Computed values

formula	space group	system	functional	result	experimental value
silicon carbide	P63/mmc	(10-10) slab, 7.4 Å film	PBEsol	average nearest-neighbour interatomic distance 1.981 angstrom; film thickness measured between the outermost atomic centers 6.363 angstrom; min. internuclear distance 1.955 angstrom	-
L10 CoPt	P4/mmm	-	PBE	magnetization M 1.1 μB/atom	net moment 1.2 μB/atom
La3ScGe3	P-6m2	(11-20) slab, 11.7 Å film	r2SCAN	density of states within about 0.2 eV of the Fermi energy 0.475 states/eV per atom	-
MgBe3O4	P3m1	-	SevenNet-l3i5 (machine-learned potential)	Hill shear modulus 71.07 GPa; E_Hill 187.2 GPa; elastic stiffness coefficient c11 288.5 GPa; elastic stiffness coefficient c12 106.7 GPa; elastic stiffness coefficient c13 88.76 GPa; elastic stiffness coefficient c33 405.1 GPa	-
indium(III) nitride	-	(10-10) slab, 9.3 Å film	PBE	E_vac − E_CBM 4.8 eV	InN (P63mc): electron affinity 5.8 eV (approximate value)
ZrBrCl	P4/nmm	-	PBE	density of states within about 0.2 eV of the Fermi energy 1.577 states/eV per atom	-
stannous oxide	Pmn21	two-dimensional (2D) nanosheet, 1 layer	LDA	E_vac − E_CBM 3.1 eV	SnO (P4/nmm): electron affinity 3.8 eV (printed film about 4 nm thick, UPS)
perovskite barium zirconium sulfide	Pnma	(1 0 0) slab, 7.1 Å film	PBEsol	E_vac − E_CBM 4.5 eV	-